Calculated properties

| Crystal | Space group | Theory | Volume [A^3/atom] | measured |
|---|---|---|---|---|
| NaZn₄As₃ | R-3m | DFT-r2SCAN | 20.2 | volume 20.61 Å³/atom (200 K, diffraction) |